DFT results

r2SCAN predicts that BaAgPb6 [No. 123] has a density of 9.182 g/cm³, a mean nearest-neighbor separation of 3.189 Å, a lattice constant a of 5.043 Å, a cell length c of 10.59 Å and a mean bond length between the Pb site and its 5 nearest neighbours of 3.201 Å. PBEsol gives ordered Hf0.25Zr0.5Ti0.25O2 [No. 21] (-3% biaxial strain in the (010) plane) a computed E_gap of 3.32 eV. PBEsol predicts that Au2PbGa2 [No. 194] has a K_0 of 80 GPa. PBEsol predicts that Li4Si2S5O [No. 8] has a computed minimum direct band gap of 0.925 eV. HSE06 gives ScAuSnS4 [No. 74] a density of 5.289 g/cm³, a mean nearest-neighbor separation of 2.505 Å, a lattice constant a of 7.542 Å, a lattice parameter b of 7.599 Å, a cell length c of 10.71 Å and a mean bond length between the Au site and its 4 nearest neighbours of 2.487 Å. r2SCAN gives trirutile MgTa2O6 (-3% biaxial strain in the (001) plane) a conduction-band effective mass of 1.38 m0. r2SCAN+D3(BJ)+SOC predicts that BiAs7Se12 [No. 6] (remark: doubtful: it includes the strain energy of another functional's geometry) has an E_form of -0.12 eV/atom. HSE06 predicts that Y2S3 [No. 70] has a computed E_gap of 2.73 eV. Experiment gives Y2S3 (monoclinic, P21/m) a band gap of 2.58 eV. HSE12 predicts that ordered PbSe0.5Te0.5 [No. 166] (remark: doubtful: it includes the strain energy of another functional's geometry) has an energy difference ΔE with respect to the P4/mmm ordered configuration of -26.30 meV atom⁻¹. r2SCAN+rVV10 gives WSe2 [No. 187] (at 1 GPa) a cell volume per atom of 20.9 Å^3/atom. Experimentally, WSe2 (P63/mmc) at ambient pressure has a volume of 20.26 Å³/atom (diffraction). PBEsol predicts that KCdInCl6 [No. 149] has a K_0 of 17 GPa. PBEsol+SOC gives CaFeOTe [No. 11] (-2% biaxial strain in the (001) plane) a maximum spin magnetic moment on a single atom of 3.167 Bohr magnetons and a magnitude of the largest atomic orbital magnetic moment of 0.086 Bohr magnetons. SG4 gives ordered W0.5Mo0.5Se0.25Te1.75 [No. 156] a computed minimum direct band gap of 0.598 eV. PBEsol+SOC predicts that CsUAuTe3 [No. 63] has an average DOS within approximately ±0.4 eV of the Fermi level of 0.939 states/eV per atom, a maximum spin magnetic moment on a single atom of 1.750 Bohr magnetons and a magnitude of the largest atomic orbital magnetic moment of 2.717 Bohr magnetons. HSE06 gives ZrAgSb [No. 62] an average DOS within approximately ±0.4 eV of the Fermi level of 0.314 states/eV per atom. AM05 gives InGa3N3Sb [No. 8] an average DOS within approximately ±0.2 eV of the Fermi level of 0.157 states/eV per atom.